First-principles data

Task: estimate the optB86b-vdW result for α-Co2Si.
Answer: lattice parameter a 4.850 Å, cell length b 3.692 Å and unit cell dimension c 7.011 Å
Experimentally, Co2Si (Pnma) has a = 4.918, b = 3.738, c = 7.109 Å (diffraction, on the paper's own axes).

Task: estimate the HSE06+D3 result for Nb4 O15 Sr5 (P-3c1, #165).
Answer: formation enthalpy -3.10 eV per atom

Task: estimate the revPBE+D3 result for Cd1 Mo1 O6 Te1 (P-42_1m, #113) (remark: D3 may have made this false).
Answer: formation enthalpy -1.46 eV per atom

Task: estimate the r2SCAN+rVV10 result for rutile TiO2 (P42/mnm).
Answer: V/N 10.3 Å³ per atom
Experiment gives TiO2 (P42/mnm) a volume of 10.39 Å³/atom (300 K, diffraction).

Q: What does rev-vdW-DF2 give for Cu2 O2 Sr1 (I4_1/amd, #141)?
A: The formation enthalpy is -1.51 eV per atom.

Q: What does rVV10 give for rock-salt NbC (remark: the same as without the splitting, since it is a metal in rVV10)?
A: The highest Γ phonon frequency (with NAC) is 498 cm^-1.

Q: What does PBE give for magnesiochromite (MgCr2O4)?
A: The formation enthalpy is -2.22 eV per atom.
In experiments on it, the formation enthalpy is -1771.1 kJ/mol (298 K).

Task: estimate the HSEsol result for Nb1 Se3 (P2_1/m, #11).
Answer: formation enthalpy -0.82 eV per atom

Task: estimate the revPBE+D3 result for CsCl-type CsI.
Answer: V/N 49.1 Å³ per atom
Experiment gives it a volume of 47.62 Å³/atom (diffraction).

Q: What does r2SCAN+D3 give for orthorhombic BaI2?
A: The V/N is 42.1 Å³ per atom.
In experiments on BaI2 (Pnma), the volume is 42.18 Å³/atom (diffraction).

Task: estimate the MS2 result for Br1 S1 Sb1 (Pnma, #62).
Answer: lattice parameter a 8.388 Å, cell length b 3.950 Å and unit cell dimension c 10.214 Å
As measured, it has a = 8.178, b = 3.934, c = 9.7 Å (diffraction, on the paper's own axes).

Task: estimate the SCAN result for Ta2AlC MAX phase (P63/mmc).
Answer: V/N 14.1 Å³ per atom

Task: estimate the LAK result for La4Cu6MnS10 (P-1).
Answer: local spin moment on Mn 4.42 μ_B

Task: estimate the r2SCAN+D4 result for LaAu2Ge2 (I4/mmm).
Answer: lattice parameter a 4.452 Å and unit cell dimension c 10.461 Å
Experimentally, it has a = 4.422, c = 10.45 Å (ThCr2Si2-type tetragonal, 300 K, powder XRD).

Q: What does BLYP give for Cl1 K1 O4 (Pnma, #62) (remark: of the electrons alone, at long wavelengths)?
A: The refractive index is 1.46 and the optical anisotropy Δn is 0.00469.
Measurements on it find a refractive index of 1.4737 (orthorhombic, anisotropic crystal).

Task: estimate the r2SCANh result for Ba1 I4 O12 Pd1 (P1, #1).
Answer: formation enthalpy -0.70 eV per atom

Task: estimate the LDA result for α-Gd.
Answer: bulk modulus K 41 GPa
Experimentally, it has a bulk modulus of 38 GPa (293 K, adiabatic).

Q: What does optB88-vdW give for AlB2-type ZrB2?
A: The V/N is 10.3 Å³ per atom.
Measurements on it find a volume of 10.18 Å³/atom (diffraction).

Task: estimate the PBE0 result for pyrochlore Sn2Ta2O7.
Answer: calculated Eg (direct) 3.20 eV

Q: What does PBEsol+U give for α′-NaV2O5 (on the r2SCAN structure) (remark: on the structure from r²SCAN, of the electrons alone, at long wavelengths)?
A: The refractive index is 2.89 and the optical anisotropy Δn is 2.17.

Task: estimate the PBE result for BaSm2Ti4O12 (Pm).
Answer: lattice parameter a 12.254 Å, cell length b 7.672 Å, unit cell dimension c 22.818 Å and interaxial angle β 90.42 deg

Task: estimate the optB88-vdW result for CaPtO3 (Cmcm).
Answer: bulk modulus K 158 GPa

Q: What does HSEsol give for hexagonal WC?
A: The lattice parameter a is 2.885 Å and the unit cell dimension c is 2.815 Å.
In experiments on WC (P-6m2), a = 2.9, c = 2.8 Å (hexagonal).

Q: What does MS2 give for Cd1 Cu1 O6 Se2 (P2_1/c, #14) (remark: in its own antiferromagnetic order)?
A: The net magnetization is 0.00 μ_B/atom.